DFT results

Crystal & Space group & System & Method & Result & experiment \\
\hline
ZrGe & Fm-3m & - & DFT-PBEsol & DOS within ~0.2 eV of E_F 0.251 states/eV per atom; average Fermi velocity 4.671 10⁵ m/s; orientationally averaged unscreened plasma frequency 2.703 eV; direction-averaged ρλ 34.49 10⁻¹⁶ Ω m² & - \\
Sb2InGaS6 & R3 & - & DFT-r2SCAN & total (electronic + ionic) dielectric constant 27 & - \\
Ti2N & P-3m1 & - & DFT-HSE06 & formation energy per atom -1.4 eV atom⁻¹ & Ti2N (P42/mnm): formation enthalpy -397.4 kJ/mol (handbook value quoted as experimental) \\
ScP2 & P6/mmm & - & DFT-HSE06 & average volume per atom 17 Å³/atom & - \\
AlGa2InSb2As2 & Cm & - & DFT-HSE06 & average volume per atom 27 Å³/atom & - \\
InSc2N3 & Immm & at p = 10 GPa & B3PW91 & calculated lowest direct band-gap energy E_dir 3.224 eV & - \\
In3GaAs4 & P2/m & at p = 6 GPa & DFT-PBEsol & DOS within ~0.2 eV of E_F 0.369 states/eV per atom & - \\
orthorhombic black P & - & -1.5% [100] uniaxial strain & rVV10 & average volume per atom 20 Å³/atom & unstrained P (Cmce): volume 19.03 Å³/atom (293 K, diffraction) \\